| Formula | Symmetry | Theory | Remark | Maximum zone-center phonon frequency (no LO-TO splitting) [1/cm] | experimental value |
|---|---|---|---|---|---|
| monoclinic Pb₅S₂Se₂Te | C2/m | PET-OMat-S (machine-learned potential) | without LO-TO splitting | 173 | - |
| orthorhombic CO₂ | Cmce | LDA | without LO-TO splitting | 2391 | CO2 (alpha-CO2 (cubic), Pa-3): highest zone-centre phonon = 2344 cm⁻¹ (film, 65 K, infrared transmission spectroscopy) |
| cubic UNiCu₄ | F4̄3m | MACE-MPA-0 (machine-learned potential) | without LO-TO splitting | 310 | - |
| tetragonal CuPt₄Ni₃ | I4/mmm | MACE-MPA-0 (machine-learned potential) | without LO-TO splitting | 223 | - |
| tetragonal CuGa₂SbS₂ | I4̄m2 | PET-MAD-S 1.6 (machine-learned potential) | without LO-TO splitting | 316 | - |
| trigonal CsCuIrCl₆ | P312 | SevenNet-l3i5+D3(BJ) (machine-learned potential) | without LO-TO splitting | 324 | - |
| Cs2CuAuCl6 | I4/mmm | r²SCAN | without LO-TO splitting | 367 | - |
| tetragonal MnNi₇ | I4/mmm | PET-OMat-S (machine-learned potential) | without LO-TO splitting | 286 | - |